trigonal Ge5Si2C [No. 156] | TPSS (remark: doubtful) | near-Fermi-level density of states (DOS, window half-width ≈ 0.2 eV): 0.061 states/eV per atom
rhombohedral NiBr2 [No. 166], +2.4% biaxial strain in the (0001) plane | PBE+D3(BJ) | calculated bandgap: 0.67 eV; vs observed: unstrained NiBr2 (R-3m): band gap 3.5 eV (single crystal, 100 K, photoconductivity)
AuIn2 [Fm-3m] | PBEsol | bulk modulus B: 71 GPa
TiO2 [P42/nmc] | r²SCAN (remark: doubtful: the cell is unstable against strain in DFT) | C11: 275.8 GPa | C12: 363.8 GPa | C13: 66.08 GPa | C33: 171.9 GPa | C44: -144.1 GPa
C15 V2Ta [No. 227], +3.6% biaxial strain in the (001) plane | r²SCAN | calculated bandgap: 0.00 eV; vs observed: unstrained V2Ta (C-15, Fd-3m): band gap 0 eV (a metal, no gap)
CdI2, isolated sheet, +1% biaxial strain in its plane | r²SCAN | EA: 3.80 eV
hexagonal PtIrMn6 [No. 187], +1.5% biaxial strain in the (0001) plane | PBEsol (remark: doubtful: it includes the strain energy of another functional's geometry) | strain energy: 24.19 meV/atom
rhombohedral Mn2Te3 [No. 167], +1.6% biaxial strain in the (0001) plane | HSE06 | calculated bandgap: 0.00 eV
monoclinic BiInCu3Ni3 [No. 6], +1% biaxial strain in the (001) plane | LDA | near-Fermi-level density of states (DOS, window half-width ≈ 0.2 eV): 0.525 states/eV per atom | strain energy: 1.596 meV/atom | mean biaxial stress (tension positive): 1.948 GPa
HgPbSe2, isolated sheet, +1.5% biaxial strain in its plane | PET-MAD-S 1.6 (machine-learned potential) | strain energy: 3.418 meV/atom | average in-plane stress (tensile positive): 0.879 N/m
Ni2Pt [Immm] | PBEsol | ρ: 14.31 g/cm3 | ⟨d_NN⟩: 2.539 Å | cell length a: 2.631 Å | b: 3.562 Å | lattice parameter c: 7.734 Å | avg. NN distance at the Ni site (12 neighbors): 2.574 Å
cubic SnAgMgLi [No. 216] | WC | calculated bandgap: 0.00 eV
tetragonal TlFe2Sb2 [No. 108] | PBE | maximum spin magnetic moment on a single atom: 2.190 Bohr magnetons
monoclinic SnTi2Pb3O9 [No. 6] | HSE06 | calculated minimum vertical band gap: 3.482 eV
orthorhombic Nb2AsP [No. 44], +1.5% uniaxial strain along [001], other dimensions held | PBE | strain energy: 2.877 meV/atom | uniaxial stress σ (positive in tension): 3.398 GPa
orthorhombic HfSnO4 [No. 65] | rev-vdW-DF2 | minimum optical phonon frequency ω_min at the Γ point (imaginary modes negative): 114.1 cm⁻¹
Y2Sc4AlN7 [R3m] | LAK | calculated bandgap: 0.66 eV
MgMn3Te4 [P-4m2] | HSE06 | maximum spin magnetic moment on a single atom: 4.396 Bohr magnetons
Sc2ZnSe4 spinel | PBEsol | calculated bandgap: 0.00 eV; vs observed: band gap 1.33 eV (powder, band-to-band photoluminescence peak)
orthorhombic HfSi2O6 [No. 21] | PBEsol | formation energy: -3.02 eV atom⁻¹
rhombohedral CsO3Cl [No. 160], +1.5% biaxial strain in the (11-20) plane, other dimensions held | GW (G0W0 from PBE) | calculated bandgap: 8.51 eV
cubic Na3Sb [No. 225], on the lattice of Na3As | PBEsol | ⟨d_NN⟩: 3.071 Å | avg. NN distance at the Sb site (8 neighbors): 3.071 Å
orthorhombic SbTaO4 [No. 65] | PBE | hole eff. mass (directional harmonic avg.): 1.255 m_0 | shear modulus (VRH average): 57.86 GPa | Hill-averaged Young's modulus: 153.6 GPa
B2 AuY [No. 221] | r²SCAN (remark: without LO-TO splitting) | highest-frequency Γ mode without LO–TO splitting: 100 cm⁻¹
Hf3Zr4C2N5 [I4mm], +0.8% biaxial strain in the (001) plane | PBEsol | V/N: 12.0 Å³/atom
tetragonal WO3 [No. 130], +1.2% biaxial strain in the (001) plane | r²SCAN (remark: doubtful) | hole eff. mass (directional harmonic avg.): 2.727 m_0
NiAs-type PtSb [P63/mmc], -2% biaxial strain in the (0001) plane | PBE | calculated bandgap: 0.00 eV; vs observed: unstrained PtSb (B8_1, P63/mmc): band gap 0 eV (a metal, no gap)
rhombohedral InSbSTe2 [No. 160] | PBE+D3 (remark: doubtful: it includes the strain energy of another functional's geometry) | formation energy: -0.28 eV atom⁻¹
Al2PAs [P-4m2], +1% uniaxial strain along [110] | PBEsol | minimum optical phonon frequency ω_min at the Γ point (imaginary modes negative): 84.14 cm⁻¹
trigonal Sc2Ge2Se5 [No. 164] | RPBE | hole eff. mass (directional harmonic avg.): 0.610 m_0
orthorhombic WVO5 [No. 31], +1.2% biaxial strain in the (001) plane | MACE-MPA-0 (machine-learned potential) | strain energy: 2.983 meV/atom | mean biaxial stress (tension positive): 2.816 GPa
monoclinic Al7N2P3As2 [No. 8] | HSE06@PBE | calculated minimum vertical band gap: 1.679 eV